First-principles data

BeDy3S7Zr (P6_3) by r2SCAN+rVV10 → bulk modulus B 40 GPa
Lu3PtAu2Sn3 (Imm2) by PBEsol → magnetic moment 0.0 Bohr magnetons per atom
Ag3Mn (Cmmm), (021)-oriented surface by r2SCAN → workfunction 4.0 eV
InRh2Sc (Fm-3m), (210)-oriented surface by r2SCAN → workfunction 3.8 eV
SrCd2Sb2 (Pnma), (001) surface by r2SCAN+rVV10 → specific surface energy 0.6 J/m²
BaMg2Sb2 (P-3m1) by r2SCAN → magnetic moment 0.0 Bohr magnetons per atom
As16Hg3Mg (P-1) by r2SCAN → κL along a at 300 K (BTE, r2SCAN) 0.47 W/(m·K), r2SCAN lattice thermal conductivity κL in the b direction at 300 K from the phonon Boltzmann equation 0.62 W/(m·K), κL along c at 300 K (r2SCAN-BTE) 0.58 W/(m·K), Λ50 at 300 K (phonon BTE, r2SCAN) 8.4 nm, mean κ_lat at 300 K with no phonon–isotope scattering (r2SCAN phonon BTE) 0.56 W/(m·K), relative weight of four-phonon processes in the scattering of heat-conducting phonons at 300 K (r2SCAN Boltzmann transport) 26.0 %
BaIr2Ra6Te2 (P-3m1) by r2SCAN+rVV10 → magnetic moment 0.0 Bohr magnetons per atom
Ca3Ti2O7 (Cmc21) by r2SCAN → magnetic moment 0.0 Bohr magnetons per atom
N3OTi4 (Pm-3m) by r2SCAN → 300 K resistivity of 8-nm-wide square nanowires from r2SCAN, corrected for spin-orbit interaction where applicable 32.2 μΩ·cm, Drude relaxation time at 300 K (r2SCAN, with any spin-orbit correction) 3.1 fs, phonon contribution to the resistivity at 77 K from Ziman's formula with the r2SCAN functional and any spin-orbit coupling (SOC) correction 3.14 μΩ·cm, ωp (r2SCAN + SOC correction, if any) 7.65 eV, d ln ρe-ph/dT at T = 300 K (r2SCAN, SOC-corrected where applicable) 0.395 % per K, r2SCAN electrical resistivity anisotropy ratio (max/min, including any SOC correction) 1.00
GeSc (Pnma), spin-orbit: if heavy by anisotropic Eliashberg theory in r2SCAN → Tc (anisotropic Eliashberg, r2SCAN, any SOC correction included) 0.0 K
AcAl2CdMg (I-4m2), spin-orbit: if heavy by the Boltzmann equation for a metal (on r2SCAN's electron-phonon coupling, with PBEsol's spin-orbit correction) → r2SCAN electron-phonon resistivity at 300 K, SOC-corrected where applicable 16.34 μΩ·cm, phonon-limited resistivity at 300 K along the most conductive direction (r2SCAN, with any spin-orbit correction) 13.95 μΩ·cm, r2SCAN electrical resistivity anisotropy ratio (max/min, including any SOC correction) 1.78, electron mean free path λ at 300 K (r2SCAN, with any SOC correction) 16.0 nm, Drude scattering time τ at 300 K 19.5 fs, 300 K resistivity of 8-nm-wide square nanowires from r2SCAN, corrected for spin-orbit interaction where applicable 43.7 μΩ·cm
NTi3 (P6_322), (11-22)-oriented surface by r2SCAN → workfunction 3.3 eV
HfKN3ORbTa (Pbca), temperature: 300 by Boltzmann equation in PET-MAD, on a structure that the potential relaxed and DFT didn't → isotropic average of the lattice thermal conductivity κl at 300 K from MLP-based BTE calculations 1.01 W/(m·K), phonon thermal conductivity in the direction of highest conductivity at 300 K from Boltzmann transport calculations with an ML potential 1.10 W/(m·K), Boltzmann-transport lattice thermal conductivity κl along the poorest-conducting direction at 300 K from a machine-learned force field 0.94 W/(m·K), max/min LTC anisotropy at 300 K (MLIP-BTE) 1.17, isotropic average of κl at 300 K in the absence of isotopic disorder (MLFF-based Boltzmann transport calculation) 1.01 W/(m·K), mean ratio of phonon linewidth to phonon frequency at 300 K from the Boltzmann equation with MLIP force constants 5.60 %
SrLaHfTaO4N2 (P21) by HSE06 → heat of formation -2.7 eV atom⁻¹
Al3As3SZn (Pmn2_1), gap: own, wavelength: 589, thickness: 500 by r2SCAN with independent particles and HSEsol's gap → variation of the optical absorption onset with polarisation 0.16 eV, α(589 nm) 0.00 per μm, maximum theoretical power conversion efficiency (PCE) of a solar absorber layer 500 nm thick 8.3 %, independent-particle electronic dielectric constant 7.63
MoS4W (P-6m2), temperature: 300 by r2SCAN+rVV10 → LTC in the direction of easiest heat flow at 300 K from the phonon Boltzmann equation at the r2SCAN level 142.28 W/(m·K), mean κ_lat at 300 K with no phonon–isotope scattering (r2SCAN phonon BTE) 120.90 W/(m·K), relative weight of four-phonon processes in the scattering of heat-conducting phonons at 300 K (r2SCAN Boltzmann transport) 3.0 %, Λ50 at 300 K (phonon BTE, r2SCAN) 269.8 nm, κL along a at 300 K (BTE, r2SCAN) 142.28 W/(m·K), r2SCAN lattice thermal conductivity κL in the b direction at 300 K from the phonon Boltzmann equation 142.28 W/(m·K)
Na3S6ScY2 (C2/m) by r2SCAN → crystallographic density Dx 3.07 g/cm³, E_compound − E_competing phases 8 meV/atom, E_coh per atom 4.86 eV atom⁻¹
AsK2S4Sb (Pc) by r2SCAN → cell volume per atom 29 Å3/atom
BeCuSe2 (I-42d) by r2SCAN → modulus of rigidity 16 GPa, E 45 GPa
Hg2P2SSi (I-4m2) by r2SCAN → crystallographic density Dx 6.39 g/cm³, E_compound − E_competing phases 167 meV/atom, E_coh per atom 2.62 eV atom⁻¹
O2Sc (C2/m) by r2SCAN → modulus of rigidity 95 GPa, E 244 GPa
Ba2Hg (I4/mmm) by PBEsol → cell volume per atom 42 Å3/atom; vs measured: volume = 44.66 Å³/atom (diffraction)
Br5Te2Zr (C2/m) by r2SCAN+rVV10 → bulk modulus B 14 GPa
AsNaSe2 (Cc), (100)-oriented surface by r2SCAN+rVV10 (remark: may be polar) → specific surface energy 0.3 J/m²
OSSi (P2_12_12_1) by r2SCAN+D4 → crystallographic density Dx 2.42 g/cm³, E_compound − E_competing phases 85 meV/atom
BiHf (P2_13) by r2SCAN → minimum over directions of the r2SCAN phonon-limited resistivity ρ at 300 K 26.01 μΩ·cm, maximum-to-minimum directional resistivity ratio from the r²SCAN functional 1.00, ρph(77 K) from Ziman's formula with r2SCAN 5.28 μΩ·cm, temperature coefficient of the phonon-limited resistivity at 300 K in r2SCAN 0.345 % per K, τ_Drude (300 K, r2SCAN) 11.9 fs, plasma energy ħω_p (r2SCAN) 3.97 eV
InGaAlSb3 (Imm2) by Boltzmann equation in r2SCAN+rVV10 → wave-like tunneling fraction of the lattice thermal conductivity at 300 K from the Boltzmann transport equation with r2SCAN 0.27 %, lattice thermal conductivity anisotropy ratio κ_max/κ_min at 300 K (BTE, r2SCAN) 1.65, smallest principal value of the lattice thermal conductivity tensor at 300 K from the Boltzmann transport equation with r²SCAN 10.39 W/(m·K), mean ratio of phonon line width to phonon frequency at 300 K (DFT-BTE, r2SCAN) 0.57 %, average lattice thermal conductivity at 300 K (r2SCAN+rVV10) 14.8 W/(m·K)
AsGe2Sb3Zn2 (C2) by Meep, on r2SCAN with the gap of HSE06 → extinction ratio of the wire-grid polariser at a wavelength of 365 nm 38.1 dB, WGP transmittance at 365 nm 62 %
FeOOs2Ti5 (P4/mmm) by r2SCAN → heat of formation -1.1 eV atom⁻¹
Ge2MnO6 (P4_2/mnm), temperature: 300, grain: 20 by Boltzmann equation in r2SCAN+U → mean relative phonon linewidth at 300 K (BTE, r2SCAN+U) 0.80 %, κC/(κP + κC) at T = 300 K (r2SCAN+U phonon BTE) 1.37 %
GeOsW (F-43m) by HSE06 → calculated direct band gap 1.42 eV, crystallographic density Dx 14.52 g/cm³, E_compound − E_competing phases 85 meV/atom